Computed values

crystal & symmetry & system & expt. & functional & result \\
\hline
NaReP₂ & P6₃/mmc & - & - & r2SCAN+rVV10 & volume per atom 17 A^3/atom \\
Sc₂Rh₃In & P4/mmm & - & - & DFT-r2SCAN & formation energy from the elements -0.9 eV/atom \\
Zn2(NH2)Br3 & Pc & - & - & r2SCAN+rVV10 & mass density 4.13 g/cm^3; decomposition energy (negative if stable) -25 meV/atom; cohesive energy 2.95 eV/atom \\
TaSiAs & P4/nmm & - & - & DFT-r2SCAN & lowest principal value of ρ_e-ph at 300 K from the r2SCAN functional 42.22 μΩ cm; ratio of the largest to the smallest principal resistivity calculated with r2SCAN 1.02; ρ_ph(77 K) from Ziman's resistivity formula 5.89 μΩ cm; temperature coefficient of the phonon-limited resistivity at 300 K in r2SCAN 0.376 % per K; Drude relaxation time at 300 K (r2SCAN) 15.1 fs; r2SCAN plasma frequency 2.76 eV \\
cubic cadmium thioindate & - & - & band gap 2.3 eV (thiospinel, powder, UV-vis/NIR diffuse reflectance) & DFT-HSE06 & calculated E_g 2.2 eV \\
tripotassium orthovanadate & I-42m & - & - & DFT-r2SCAN & electron effective mass 2.76 m_0 \\
ThAu₂Ga₂ & I4/mmm & - & - & DFT-PBEsol & formation energy from the elements -0.6 eV/atom \\
Ba₃Ca₂Au₂Te₂ & R-3m & wavelength: 633, thickness: 10 & - & DFT-PBEsol & plasma energy (minimum over polarisation directions) 1.11 eV; optical transmission window width above the lowest-energy plasmon 0.00 eV; reflectivity at 633 nm 41 %; plasmonic figure of merit −ε′/ε″ at 633 nm 0.54; CIELAB L* 50; a* 25 \\
K₂BaMgAs₂ & Pmc2₁ & - & - & DFT-r2SCAN & formation energy from the elements -0.9 eV/atom \\
Zn2BrF3 & P21 & - & - & DFT-r2SCAN & magnetic moment per atom 0.0 Bohr magnetons per atom \\
Cs₃AgSi₄ & Pmmn & - & - & DFT-HSE06 & calculated E_g 1.7 eV \\
LaAu3TlIn3 & Pmm2 & - & - & DFT-r2SCAN & volume per atom 24 A^3/atom \\
CdIn2SiP4 & I-42m & - & - & DD-RSH-CAM with spin-orbit coupling & calculated E_g 2.1 eV \\
LiTiPd₂ & I4/mmm & - & - & DFT-r2SCAN & solar absorption efficiency of a flat surface 41 %; plasmonic figure of merit −ε′/ε″ at 350 nm 0.08; reflectivity at 350 nm 50 %; T_vis (daylight, 10 nm thick film) 25 %; polarization-dependent reflectance difference (350 nm) 4 points; ω_p,mid/ω_p,max (principal values) 0.55 \\
Na2LiPd4In & P4/mmm & - & - & DFT-r2SCAN & bulk modulus 66 GPa \\
NaSnAs & P6₃mc & - & - & r2SCAN+rVV10 & mass density 4.47 g/cm^3; cohesive energy 2.97 eV/atom \\